Calculated properties

Q: What does SCAN give for a (110)-oriented surface of aluminum nitride (AlN) [Fm-3m] (8.6 Å film)?
A: The computed minimum direct energy gap is 1.441 eV.
Experimentally, AlN (F-43m) has a smallest direct gap of 5.93 eV (film, spectroscopic ellipsometry).

Q: What does PBE0 give for MgZnBr3Cl [P-1]?
A: The computed bandgap energy is 5.51 eV.

Task: estimate the r²SCAN result for chalcopyrite AgGaS2 [I-42d].
Answer: unit-cell parameter a 5.757 Å and unit cell dimension c 10.39 Å
In the lab, it shows a = 5.755, c = 10.28 Å (chalcopyrite, 298 K).

Q: What does MACE-MPA-0 (machine-learned potential) give for lanthanum iridium nickel arsenide (LaIrNiAs2) [P4/nmm]?
A: The formation energy per atom is -0.83 eV atom⁻¹.

Q: What does MACE-MPA-0 (machine-learned potential) give for lanthanum bismuth aluminum oxide (La3BiAl4O12) [Im-3m]?
A: The cell volume per atom is 11.1 Å3/atom.

Q: What does PBE0@PBE give for SrF2 [Pnma]?
A: The computed bandgap energy is 10.31 eV.

Task: estimate the LDA result for In6SbP3As2 [P3m1].
Answer: cell volume per atom 27.3 Å3/atom

Task: estimate the PBE+D3(BJ) result for an isolated sheet of yttrium chloride (YCl3) [C2/m] (1 layer).
Answer: computed bandgap energy 4.98 eV

Q: What does HSE06 give for an isolated sheet of hafnium sulfide (HfS2)?
A: The computed widest band gap in the vicinity of the Fermi level is 2.126 eV and the computed highest occupied to lowest unoccupied eigenvalue gap is 2.126 eV.

Task: estimate the GGA-PBEsol result for NaCl-type MgSe.
Answer: ⟨ε∞⟩ 6.635, direction-averaged n(0) 2.576 and refractive index difference ne − no 0.000
When MgSe (Fm-3m) is measured, the electronic permittivity is 5.95 (rock-salt) and the refractive index is 2.48 (halite type, at 589 nm).

Task: estimate the LDA result for a (001)-oriented surface of beta-MnB (6.1 Å film).
Answer: magnetic moment 0.68 μ_B/atom

Q: What does PBE+D3(BJ) give for the neutral point defect Vac_Ti in ordered Hf0.5Ti0.5Se2 [P-3m1] (24-atom cell, from the pure elements)?
A: The formation enthalpy is 5.78 eV.

Q: What does LDA give for Sb2Se2Te [R-3m] (remark: doubtful: the gap is so narrow that the bands may be crossed or inverted)?
A: The computed bandgap energy is 0.06 eV.

Task: estimate the r²SCAN result for an isolated sheet of ordered W0.5Mo0.5O3 [Amm2] (2 layers) (remark: doubtful: the gap is so narrow that the bands may be crossed or inverted).
Answer: computed minimum direct energy gap 0.849 eV

Task: estimate the non-SCC DFTB (tight binding) result for SiC [P63/mmc].
Answer: cell volume per atom 11.5 Å3/atom
Experiment gives SiC (R3m) a volume of 10.33 Å³/atom (diffraction).

Task: estimate the RPBE result for a (100)-oriented slab of manganese aluminum germanide (MnAlGe) (about 8 Å thick).
Answer: magnetic moment 0.90 μ_B/atom